Calculated properties

1. Sn5O6 in P21/c: rev-vdW-DF2 E_f -1.55 eV/atom
2. Ru2BaSrO6 in Fm-3m, #225, biaxially strained by -4.5% in the (001) plane: DFT-PBE mass density 7.007 g/cm^3, mean NN distance 2.112 Å, minimum distance from Ru to its nearest neighbors 1.913 Å, d_max from Ru to its first coordination shell 2.117 Å, ε⊥ (normal to the (001) plane) 5.717 %
3. Co6MoNb in P-6m2, #187, -2.25% [0001] uniaxial strain: DFT-PBE average volume per atom 11.6 Å3/atom
4. MoCrO6, two-dimensional crystal, -0.5% in-plane biaxial strain: rSCAN (remark: doubtful) valence band maximum below the vacuum level 9.06 eV
5. TaP in I41md, -0.8% uniaxial strain along [100]: DFT-r2SCAN lowest zone-center optical phonon frequency (negative if imaginary) 141.3 cm^-1
6. calcium titanium trioxide (CaTiO3) in P4mm, #99, constrained to the PbTiO3 lattice: PBE+SOC calculated E_gap 2.16 eV; vs observed: unstrained CaTiO3 (Pnma): band gap = 3.5 eV (powder)
7. SnCd7 in P4/mmm, #123, +4.5% shear deformation between [001] and [100]: DFT-r2SCAN (remark: doubtful) E_strain -1.927 meV/atom
8. cubic zinc monosulfide: PBE+D4 (remark: doubtful: it includes the strain energy of another functional's geometry) E_f -0.95 eV/atom; vs observed: formation enthalpy = -205.2 kJ/mol, or -1.063 eV/atom (cubic, 298 K)
9. Ru2Mn2O7 in Fd-3m, #227: PBE+U lattice parameter a 9.991 Å
10. CrHfN2 in P-3m1, #164: DFT (LDA) (remark: doubtful: it includes the strain energy of another functional's geometry) E_f -1.14 eV/atom
11. K2NaCl3 in I4/mmm, -2% biaxial strain in the (001) plane: DFT-PBE lattice parameter a 4.294 Å, cell parameter along the c axis 18.46 Å, mass density 2.025 g/cm^3, mean NN distance 2.982 Å, minimum distance from Na to its nearest neighbors 2.926 Å, d_max from Na to its first coordination shell 3.036 Å
12. WZrK2Se6 in P4/mmm, #123: DFT-PBEsol E_f -0.70 eV/atom
13. SrCaNF in R3m, #160, biaxially strained by -0.5% in the (0001) plane: DFT-PBEsol E_strain 0.522 meV/atom, average in-plane stress (tensile positive) -0.786 GPa
14. Fe3Ni2 in P4/mmm, +2% biaxial strain in the (001) plane, other dimensions held: DFT-PBEsol total magnetic moment per atom 1.77 μ_B/atom; vs observed: unstrained Fe0.6Ni0.4 (alloy, Fm-3m): saturation moment per atom = 1.673 μB (5 K, SQUID magnetometry)
15. orthorhombic magnesium silicon nitride, biaxially strained by +2.4% in the (010) plane: DFT-PBEsol E_strain 10.83 meV/atom, average in-plane stress (tensile positive) 6.822 GPa
16. TaNb2WRu2 in P4mm, +0.75% biaxial strain in the (110) plane: DFT-PBEsol average volume per atom 15.9 Å3/atom
17. HfSi5C6 in P3m1: GFN1-xTB (tight binding) average volume per atom 12.1 Å3/atom
18. GaAlS3 in R3c, #161: RPBE calculated E_gap 1.48 eV
19. ordered WS0.5Se1.5 in P-3m1, #164: PBE+D3(BJ) average volume per atom 19.2 Å3/atom
20. PtTi2Se2Te4 in P3m1, #156, -1.5% [11-20] uniaxial strain: rev-vdW-DF2 average volume per atom 25.0 Å3/atom
21. B2 CdAu in Pm-3m, #221: PBE+D3(BJ) density of states within about 0.2 eV of the Fermi energy 0.246 states/eV per atom, mean Fermi speed 14.96 10⁵ m/s, elastic stiffness c11 109.1 GPa, elastic stiffness c12 112.3 GPa, elastic stiffness c44 53.48 GPa; vs observed: C11 = 90.3 GPa (bcc, ordered, single crystal), C12 = 82.9 GPa (bcc, single crystal, ordered), C44 = 43.9 GPa (bcc, ordered, single crystal)
22. ordered AlTe0.5Se0.5 in R3m, #160: PBE+D3(BJ) elastic stiffness c13 10.77 GPa, elastic stiffness c33 33.53 GPa, elastic stiffness c44 9.15 GPa, Poisson's ratio from the Hill-averaged bulk and shear moduli 0.248
23. Ru2PtNi9 in P4/mmm: PET-OMat-S (machine-learned potential) average volume per atom 11.8 Å3/atom
24. Li2Cs2SiO4 in P-1, #2, biaxially strained by -3.6% in the (100) plane: DFT (LDA) calculated E_gap 3.94 eV